PdCrO₂ [C2/m], +1.5% uniaxial strain parallel to [010] by LDA -> largest spin moment on one atom 2.478 μB; vs experiment: PdCrO2 (R-3m): ordered moment 2.2 μB (for Cr, at 2 K, by neutron diffraction, on a single crystal)
Ca₂TiSnO₆ [I4/m] by LDA -> volume 11 Å³ per atom